First-principles data

Calculations on IrRuMgGe [F-43m, cubic] with HSE06 yield an elastic constant C44 of 103.5 GPa, a Poisson's ratio (Voigt–Reuss–Hill average) of 0.279, a longitudinal sound velocity vl (polycrystalline) of 5.569 km/s, an aggregate shear-wave velocity VS of 3.085 km/s and a θD from the mean sound velocity of 427.3 K.
Calculations on Sn2LiI5 [C2, monoclinic] (-1% [100] uniaxial strain) with r2SCAN yield a calculated smallest direct gap of 1.614 eV.
With MS-PBEl, we obtain for RuFrCl2F4 [P-1, triclinic] (remark: not the ground state) an atomic volume of 26.6 Å3/atom.
Calculations on Pt2HfS2Se4 [Cm, monoclinic] with PET-OMAD-S+D3(BJ) (machine-learned potential) (remark: doubtful: it relaxed to a cell whose proportions differ from the given one's by over 8%) yield a bulk modulus K of 55 GPa.
With PET-OMat-S (machine-learned potential), we obtain for GaMnSi [I4/mmm, tetragonal] a lowest q = 0 optical phonon frequency ν_opt (minus sign if imaginary) of 79.84 1/cm.
Calculations on famatinite Cu3SbS4 [I-42m, tetragonal] (+2% [100] uniaxial strain) with r2SCAN (remark: without LO-TO splitting) yield a highest Γ-point phonon frequency of 313 1/cm. Experiment gives Cu3SbS4 (I-42m) a highest zone-centre phonon of 344 cm⁻¹ (film, Raman).
With r2SCAN, we obtain for 15R-SiC (pressure: 15 GPa) a low-frequency dielectric constant of 9.7. Experiment gives SiC (15R, R3m) at ambient pressure a static permittivity of 9.7 (in the basal plane).
With PBEsol, we obtain for Cd2Li2Cs2Se3S [C2, monoclinic] a bulk modulus K of 25 GPa.
Calculations on CuAg2W [P4/mmm, tetragonal] with HSE06 (remark: doubtful: it includes the strain energy of another functional's geometry) yield an enthalpy of formation of 0.51 eV per atom.
With GFN1-xTB (tight binding), we obtain for GaB3PAs3 [Cm] a GH of 80.26 GPa, a Hill Young's modulus EH of 196.2 GPa, a Poisson's ratio (Voigt–Reuss–Hill average) of 0.222, a Vickers hardness (empirical model) of 12.12 GPa, a longitudinal sound velocity vl (polycrystalline) of 6.791 km/s and an aggregate shear-wave velocity VS of 4.059 km/s.
With DD-r2SCANH, we obtain for Zn2CdBe2Te5 [R3m, rhombohedral] a calculated bandgap energy of 2.68 eV.
With HSE06, we obtain for CaPb2SnTe4 [P2/m] (+2.4% uniaxial strain along [001], other dimensions held) a calculated smallest direct gap of 0.967 eV, an E(ε) − E(0) of 4.246 meV/atom and a uniaxial stress (+ tensile, − compressive) of 1.644 GPa.
With LDA, we obtain for TlRb2PO4 [Imm2, orthorhombic] an atomic volume of 17.7 Å3/atom.
Calculations on ZrTaGa [P4/nmm] with TM yield a density of electronic states g(E) within roughly 0.2 eV on either side of the Fermi level of 0.792 states/eV per atom.
Calculations on Pb2AlNaO6 [R3, rhombohedral] with PBEsol yield a bulk modulus K of 113 GPa.
With r2SCAN, we obtain for PbSn4SeTe4 [Cm, monoclinic] an effective mass of electrons of 0.14 m0.
With LDA, we obtain for rock-salt PbSe [Fm-3m] (-3.6% uniaxial strain along [111], other dimensions held) an E(ε) − E(0) of 9.806 meV/atom and a uniaxial stress (+ tensile, − compressive) of -3.104 GPa.
With r2SCAN, we obtain for ZnCuSr2 [R3m, rhombohedral] (cell parameters taken from Sr2PtZn) (remark: without LO-TO splitting) a highest Γ-point phonon frequency of 155 1/cm.
With LDA, we obtain for Cd3HgS3Se [R3m, rhombohedral] an atomic volume of 25.1 Å3/atom.
Calculations on Na2SnTeO6 [R3] (+1% uniaxial strain along [0001]) with r2SCAN yield an atomic volume of 13.1 Å3/atom. Experimentally, unstrained Na2SnTeO6 (P21/c) has a volume of 11.35 Å³/atom (diffraction).
Calculations on NiPt7 [Fm-3m, cubic] with HSE06 yield a spin polarisation near the Fermi level of -50.66 %, a GH of 83.15 GPa, a Hill Young's modulus EH of 226.9 GPa, an elastic constant C11 of 350.8 GPa, an elastic constant C12 of 242.5 GPa and an elastic constant C44 of 110.9 GPa.
Calculations on AlAgGeSe4 [I-4, tetragonal] with PBEsol yield an enthalpy of formation of -0.44 eV per atom.
Calculations on RuFeBaO6 [P312, trigonal] with LAK yield an atomic volume of 14.6 Å3/atom.
Calculations on moncheite (PtTe2) with optB88-vdW (remark: without LO-TO splitting) yield a highest Γ-point phonon frequency of 159 1/cm.